DFT (LDA) predicts that cubic IrKRb2O6 [Fm-3m] has a volume of 16 Å³ per atom.

WC gives tetragonal Cu4Hg [I4/m] a volume of 13 Å³ per atom.

TM gives cubic AuCu3N [Pm-3m] a volume of 12 Å³ per atom.

DFT (LDA) gives orthorhombic Pb3HgS2Se2 [Pmm2] a volume of 25 Å³ per atom.

r2SCAN+rVV10 predicts that pyrochlore Sn2Lu2O7 has a volume of 12 Å³ per atom.

WC predicts that tetragonal CuAuSrSi2 [I-4m2] has a volume of 18 Å³ per atom.

DFT-PBEsol gives monoclinic Cu3HgO2 [P2] a volume of 15 Å³ per atom.

rVV10 predicts that C40 TiSi2 has a volume of 14 Å³ per atom. In experiments on TiSi2 (Fddd), the volume is 14.14 Å³/atom (diffraction).

PET-MAD-S 1.6 (machine-learned potential) predicts that monoclinic CdZnSSe [Cm] (-1% (001) biaxial strain) has a volume of 24 Å³ per atom.

DFT-PBEsol predicts that NdNi4In [F-43m] has a volume of 14 Å³ per atom.

rev-vdW-DF2 gives orthorhombic Ba4SbP [Cmcm] a volume of 40 Å³ per atom.

SevenNet-l3i5 (machine-learned potential) predicts that Ba2Sn3O8 [C2/m] (-1.5% biaxial strain in the (001) plane) has a volume of 17 Å³ per atom.

DFT (LDA) predicts that ZrPdAg2 [I4/mmm] has a volume of 17 Å³ per atom.

hybrid DFT (HSE06) predicts that monoclinic Cr5Ti [C2/m] has a volume of 12 Å³ per atom.

OFR2 gives tetragonal Ga2Ru4Sc5Hf [I4/mmm] a volume of 17 Å³ per atom.

DFT-PBEsol gives V2MnOs2 [I4mm] a volume of 13 Å³ per atom.